DFT results

At the PBE level, As3 Cs5 Sr2 (space group I4/mmm, no. 139) ((100)-plane biaxial strain: +1.5%, cell clamped out of plane) (remark: doubtful: the gap is so narrow that the bands may be crossed or inverted) shows a calculated direct band gap of 0.025 eV.
At the GW (G0W0 from PBE) level, wurtzite GaN shows a calculated direct band gap of 2.928 eV. In experiments on GaN (P63mc), the band gap is 3.4 eV (wurtzite, optical).
At the PBE0 level, Al1 O3 Sc1 (space group R3c, no. 161) shows a calculated direct band gap of 7.643 eV.
According to HSE06@PBE, Lu2 S4 Zn1 (space group Fd-3m, no. 227) (same cell size and shape as Lu2CdS4) has a calculated direct band gap of 1.787 eV. When unstrained Lu2 S4 Zn1 (olivine type, Pnma) is measured, the band gap is 3.7 eV.
At the HSE06+D3(BJ) level, Ba1 Hg1 Pb1 Se3 (space group P-6, no. 174) shows a calculated direct band gap of 1.674 eV.
At the LDA level, Mo1 S1 Se1 (space group P63mc, no. 186) shows a calculated direct band gap of 1.593 eV.
At the GW (G0W0 from PBE) level, rhombohedral NaAsF6 (space group R-3) shows a calculated direct band gap of 10.53 eV.
At the mBJ level, Ag2 Ge1 Pb1 Se4 (space group Ama2, no. 40) shows a calculated direct band gap of 1.587 eV.